Simulation summary

Compound; Symmetry; System; lab value; Theory; Remark; Computed energy band gap [eV]
ordered ZrSe0.25S0.75; I4mm; -; -; HSE06; -; 0.00
magnesium fluoride; Fd-3m; -; MgF2 (P42/mnm): band gap = 12.0 eV; r2SCAN; -; 7.48
hexagonal lithium peroxide; P6_3/mmc; +3% shear deformation between [0001] and [11-20]; unstrained LiO (P63/mmc): optical gap = 3.0 eV (powder, 295 K, UV/Vis diffuse reflectance); MVS; -; 2.81
ordered Ba0.25Sr0.75Si0.25Ge0.75; Pmm2; -; -; HSE06; -; 0.00
two-layer pseudowollastonite (calcium metasilicate); C2/c; under biaxial strain of -1% in the (001) plane; -; HSE06; -; 6.49
PbRaSe2; R-3m; -; -; HISS; -; 2.33
ordered Ta0.5Nb0.5OBr2I; Cm; under uniaxial strain of -0.8% in the [001] direction; -; rVV10; -; 0.91
Si7C; Pmm2; under uniaxial strain of -1.2% in the [010] direction; -; PBEsol; -; 0.00
Ba2CaRuO6; I4/m; -; -; PBEsol+SOC; not the ground state; 0.00
sphalerite (zinc(II) sulfide); -; -; band gap = 3.7 eV (295 K, optical transmission); HISS; -; 3.93
Zn3Pb3Se5Te; P3m1; -; -; evGW@r2SCAN; -; 1.03
cassiterite (stannic oxide); -; under biaxial strain of -3% in the (110) plane; unstrained SnO2 (rutile, P42/mnm): band gap = 3.7 eV; r2SCAN; -; 2.36
InRhNbLi; F-43m; -; -; HSE06; -; 1.11
ordered Ta2W0.5Mo0.5; P4/mmm; -; -; SCAN; -; 0.00
ScGd3C; Pm-3m; -; -; HSE06; -; 0.00
sodium bismuth fluoride; I4_1/amd; -; -; r2SCAN; -; 5.20